{"compound": "monoclinic InCd₂AgS₄", "space_group": "Cm, monoclinic", "system": "temperature: 300, mass of: Cd, mass: 65.4", "method": "Boltzmann equation in the hybrid HSE06, with Cd's mass set to 65.4", "HSE06 Boltzmann-transport mean phonon thermal conductivity at 300 K with mass substitution on one element [W m-1 K-1]": 2.12, "largest principal value of the HSE06 BTE lattice thermal conductivity tensor at 300 K after mass substitution on one element [W m-1 K-1]": 2.57, "smallest principal value of the HSE06 BTE lattice thermal conductivity tensor at 300 K with the mass of one element artificially altered [W m-1 K-1]": 1.85, "ratio of maximum to minimum directional lattice thermal conductivity at 300 K from the Boltzmann transport equation with HSE06 and a modified atomic mass for one element": 1.39, "isotopically pure κ_lat at 300 K (orientational average, phonon BTE, HSE06, mass substitution on one element) [W m-1 K-1]": 2.13, "HSE06-BTE average phonon linewidth normalized by frequency at 300 K with mass substitution on one element [%]": 2.63}
{"compound": "orthorhombic Zr₄BN₂", "space_group": "Cmcm, orthorhombic", "method": "r²SCAN", "r2SCAN resistivity of a square wire of width 8 nm at 300 K, including any spin-orbit correction [μΩ cm]": 57.6, "electron Drude lifetime τD at T = 300 K from r2SCAN, with spin–orbit correction if any [fs]": 12.2, "phonon-limited resistivity at 77 K from the Ziman formula (r2SCAN, including any spin-orbit correction) [μΩ cm]": 4.78, "plasma frequency (r2SCAN, with any SOC correction) [eV]": 2.87, "temperature coefficient of resistivity (TCR) due to electron-phonon scattering at 300 K [% per K]": 0.423, "r2SCAN electrical resistivity anisotropy ratio (max/min, including any SOC correction)": 1.67}
{"compound": "orthorhombic BeMgSe₂", "space_group": "Pna2₁, orthorhombic", "method": "r²SCAN", "E_form [eV per atom]": -1.17}
{"compound": "cubic ordered In₀.₂₅Al₀.₇₅Sb", "space_group": "P-43m, cubic", "method": "a thermal average over PBEsol's bands (fitted to HSE06's, with spin-orbit coupling)", "electron conductivity effective mass (HSE06) [m0]": 0.309}
{"compound": "NbVP", "space_group": "Pnma", "method": "r²SCAN", "E_form [eV per atom]": -0.99}
{"compound": "rhombohedral ZrLi₂TeO₆", "space_group": "R3, rhombohedral", "method": "PBE0", "volume [Å³ per atom]": 10.7, "experiment": "volume = 10.70 Å³/atom (diffraction)"}
{"compound": "cubic Co₂₁Ge₂B₆", "space_group": "Fm-3m, cubic", "system": "(1 1 0) face", "method": "r²SCAN", "γ_surf [J m-2]": 2.47}
{"compound": "hexagonal Nb₆KSe₈", "space_group": "P-6, hexagonal", "method": "r²SCAN", "total magnetic moment per atom [μB/atom]": 0.00}
{"compound": "MoGeAs", "space_group": "C2/m", "system": "(001) surface", "method": "r²SCAN", "γ_surf [J m-2]": 1.36}
{"compound": "La7Nb3W4O30", "space_group": "P-1", "system": "(010) surface", "method": "r²SCAN", "γ_surf [J m-2]": 0.57}
{"compound": "trigonal S", "space_group": "P3₂21, trigonal", "method": "r2SCAN+rVV10", "Fröhlich electron–LO-phonon coupling constant α for the conduction band": 0.040, "Eb of the large electron polaron [meV]": 1.03, "Fröhlich polaron mass for electrons [m0]": 0.630, "Fröhlich coupling constant for holes": 0.060, "Fröhlich polaron binding energy for holes [meV]": 1.5, "m_pol* (large hole polaron) [m0]": 1.475}
{"compound": "tetragonal Gd₂SrSe₄", "space_group": "I-42d, tetragonal", "method": "HSE", "theoretical band gap Eg [eV]": 2.57}
{"compound": "tetragonal Ca₇Sb₃N₂", "space_group": "I4/mmm, tetragonal", "method": "r²SCAN", "total magnetic moment per atom [μB/atom]": 0.00}
{"compound": "SrLa3Te4", "space_group": "Cmmm", "method": "GGA-PBEsol", "total magnetic moment per atom [μB/atom]": 0.00}
{"compound": "SrPtIn4", "space_group": "Cmcm", "method": "r²SCAN", "total magnetic moment per atom [μB/atom]": 0.00}
{"compound": "orthorhombic HfO₂", "space_group": "Pca2₁, orthorhombic", "system": "temperature: 300, grain: 1", "method": "r²SCAN", "highest principal lattice thermal conductivity (LTC) at 300 K from an r2SCAN phonon BTE calculation [W m-1 K-1]": 12.35, "isotopically pure average lattice thermal conductivity at 300 K (r2SCAN, BTE) [W m-1 K-1]": 11.06, "four-phonon scattering fraction for heat-carrying modes at 300 K from the Boltzmann transport equation with r2SCAN [%]": 2.8, "Λ at κ_cum/κL = 0.5 (r2SCAN phonon BTE, 300 K) [nm]": 44.7, "r2SCAN phonon thermal conductivity in the a direction at 300 K from Boltzmann transport theory [W m-1 K-1]": 10.27, "lattice thermal conductivity along the b axis at 300 K (BTE, r2SCAN) [W m-1 K-1]": 10.43, "experiment": "HfO2 (monoclinic, P21/c): thermal conductivity = 1.14 W/(m K)"}
{"compound": "orthorhombic Th₂K₂S₅", "space_group": "Cmce, orthorhombic", "method": "HSE", "theoretical band gap Eg [eV]": 2.00}
{"compound": "cubic Be₃ZnTe₄", "space_group": "P-43m, cubic", "method": "HSE", "theoretical smallest direct gap [eV]": 2.70}
{"compound": "orthorhombic MgAgF₃", "space_group": "Pnma, orthorhombic", "method": "r2SCAN+rVV10", "crystallographic density Dx [g cm⁻³]": 5.36, "cohesive energy per atom [eV per atom]": 4.33}
{"compound": "tetragonal Cu₂Sr₅O₈", "space_group": "I4/mmm, tetragonal", "method": "r2SCAN+U", "four-phonon contribution to the total scattering rate of heat-carrying phonons at 300 K (BTE, r2SCAN+U) [%]": 9.8}
{"compound": "monoclinic CdAg₂SiSeS₃", "space_group": "Cm, monoclinic", "method": "r2SCAN-L", "average ¹¹³Cd NMR shielding σ_iso [ppm]": 3358, "range of ¹¹³Cd NMR shieldings across sites [ppm]": 0}
{"compound": "tetragonal TaZrN₂", "space_group": "P4/mmm, tetragonal", "method": "r²SCAN", "energy width ΔE of the transparent range above the lowest plasmon resonance [eV]": 0.00, "bandwidth of hyperbolic dispersion [eV]": 0.00, "metric chroma (C*)": 6, "L* value": 96, "a*": -1, "CIE 1976 colour parameter b*": 6}
{"compound": "hexagonal ordered Ba₀.₅Ca₀.₅Cd₂", "space_group": "P6/mmm, hexagonal", "method": "isotropic Eliashberg theory in PBEsol", "superconducting transition temperature from isotropic Eliashberg theory [K]": 1.0}
{"compound": "cubic BiGa₈As₇", "space_group": "F-43m, cubic", "method": "HSE", "volume [Å³ per atom]": 24.0}